First-principles data

MgTlSbCl6 (No. 149) by r2SCAN => energy of formation -1.4 eV/atom
ScAlPAs (No. 160), under biaxial strain of -1% in the (11-20) plane by r2SCAN => volume 24 Å³/atom
ZrRhPtAu (No. 47) by vdW-DF-cx => density of states within about 0.2 eV of the Fermi level 0.130 states/eV per atom
ScTiInAl (No. 139) by PBEsol (remark: without LO-TO splitting) => top optical phonon 307 cm-1
LiTlZrF6 (No. 149) by r2SCAN (remark: without LO-TO splitting) => top optical phonon 574 cm-1
Zr2RuSi2 (No. 71) by r2SCAN => volume 17 Å³/atom
vanadium diphosphide (No. 12), [001] axis strained by +1.6%, remaining dimensions unchanged by PET-MAD-S 1.6 (machine-learned potential) => energy relative to the unstrained cell 3.558 meV/atom, uniaxial stress, positive in tension 5.186 GPa
Zr2N (No. 136) by PBEsol => volume 16 Å³/atom
Sr2TeBr2 (No. 12) by MACE-MPA-0+D3(BJ) (machine-learned potential) => volume 36 Å³/atom
Li2BaCaSb2 (P-3m1) by PBEsol => calculated band gap 0.2 eV
Hf4Mn (No. 87) by PBEsol (remark: without LO-TO splitting) => top optical phonon 208 cm-1
RbCs2P (Fm-3m) by PBEsol => lowest optical phonon at the zone centre (negative if imaginary) 55.69 cm⁻¹, birefringence (extraordinary less ordinary index) 0.000
BaYLiAg (No. 139) by r2SCAN => volume 30 Å³/atom
barium orthoplumbate (No. 55) by HSE06 => calculated smallest direct gap 2.928 eV
In2AlGaN3Sb (No. 8) by PBEsol (remark: without LO-TO splitting) => top optical phonon 773 cm-1
K2NiF4-type dicalcium silicate, under biaxial strain of +2% in the (100) plane by HSE06 => volume 11 Å³/atom; vs experimental value: unstrained Ca2SiO4 (P21/c): volume 14.02 Å³/atom (298 K, diffraction)
Sr2AuSb (No. 225) by r2SCAN => density 6.685 g/cm³, mean distance to the nearest neighbour 3.416 Å, lattice constant a 7.888 Å, mean distance from the Sb site to its 6 nearest neighbours 3.416 Å
Rb2SrOsO6 (Fm-3m), on the lattice of K2SrOsO6 by MACE-MPA-0 (machine-learned potential) (remark: without LO-TO splitting) => top optical phonon 793 cm-1
arsenic trioxide (No. 159) by PBEsol => lowest optical phonon at the zone centre (negative if imaginary) 53.87 cm⁻¹
NaRbBi2Se4 (No. 5), fixed NaRbBi2S4 cell by r2SCAN (remark: doubtful) => static permittivity 21
RbYIn2F6 (No. 146) by HSE06 => calculated band gap 4.3 eV
Cd4Hg2S3Se3 (No. 8) by PBEsol => volume 27 Å³/atom
GeSe2 (P3121) by r2SCAN => highest zone-centre vibration of the computed cell 284.9 cm⁻¹
CaMn2NAs (Cmcm) by HSE06 (remark: doubtful: it relaxed to a cell whose proportions differ from the given one's by over 8%) => largest spin moment on one atom 3.750 μB
Zr2Pd4ZnAl (No. 164) by r2SCAN => density 8.545 g/cm³, mean distance to the nearest neighbour 2.643 Å, lattice constant a 4.281 Å, lattice constant c 8.575 Å, mean distance from the Pd site to its 11 nearest neighbours 2.782 Å
VIrAl2 (No. 123) by LDA => energy of formation -0.5 eV/atom
Zn4SSe2Te (Pmm2), +1.2% shear strain between [100] and [010] by Stillinger-Weber (force field) (remark: without LO-TO splitting) => top optical phonon 428 cm-1
ordered Hf0.25Ti0.75Sn2 (No. 89) by r2SCAN => density of states within about 0.4 eV of the Fermi level 0.525 states/eV per atom, highest zone-centre vibration of the computed cell 270.3 cm⁻¹
Sc4PAsBi2 (No. 10), at a pressure of 0.5 GPa by r2SCAN => volume 23 Å³/atom
Sn3Pb6Si (R3m) by HISS => density of states within about 0.2 eV of the Fermi level 0.138 states/eV per atom
Zn2Cd3SSe4 (Imm2), -0.75% biaxial strain in the (001) plane by HSE06 => lattice constant a 4.137 Å, lattice constant b 20.80 Å, lattice constant c 5.972 Å, density 5.272 g/cm³, mean distance to the nearest neighbour 2.496 Å, shortest distance from Zn to its first shell of neighbours 2.463 Å
BeZn5O6 (P31m) by PBEsol => energy of formation -1.7 eV/atom